Calculated properties

compound  symmetry  functional  E_f [eV/atom]  measured
BaZnOTe  P21/m  HSEsol  -1.8  -
chalcopyrite LiInSe2  #122  HSE06  -1.0  -
Au1 Co2 Nb1  #225  r²SCAN+rVV10  -0.1  -
Cd1 F6 Hg1 Sr1  #174  r²SCAN+rVV10  -2.8  -
Br6 Cs2 Na1 Tl1  #225  r2SCAN  -1.5  -
H4 Mg2 Ru1  #63  r²SCANh  -0.4  -
F6 Na2 Th1  #147  r2SCAN  -3.8  -
Na1 Ni3 O6  #12  r2SCAN  -1.2  -
K2 N2 O8 Ti5  #12  r2SCAN  -2.8  -
F3 Mg1 Na1  #167  r²SCAN0  -3.6  F3 Mg1 Na1 (Pnma): formation enthalpy = -1716 kJ/mol (298 K)
As2 La1  #14  r²SCAN+rVV10  -1.3  -
Ca2 O6 Pd1 W1  #14  r2SCAN  -2.4  -
Tl1 Zr2  #140  r2SCAN  -0.1  -
Sb2 Sn2 Sr1  #166  r2SCAN  -0.5  -
Br2 Cl1 N3 Ti3  #25  r²SCAN+D3  -1.7  -
Na2RuIrO6  R3  r²SCAN+rVV10  -1.3  -
Co1 O1  #166  r²SCAN+U  -0.9  Co1 O1 (cubic, Fm-3m): formation enthalpy = -237.9 kJ/mol (298.15 K)
Co1 La2 O4  #139  r²SCAN+U  -3.0  -
iridarsenite (IrAs2)  #14  r²SCAN+rVV10  -0.6  -
Br3 I1 Zr2  #11  r²SCAN+rVV10  -1.4  -
O6 Pd1 Ta2  #136  r2SCAN  -2.5  -
Ge2 Mg1 Pr2  #127  PBE  -0.8  -
Ba1 Rb2 Sn1 Te4  #121  r²SCAN+rVV10  -1.2  -
C1 Cs1 O4 Pb1  #1  r2SCAN  -1.5  -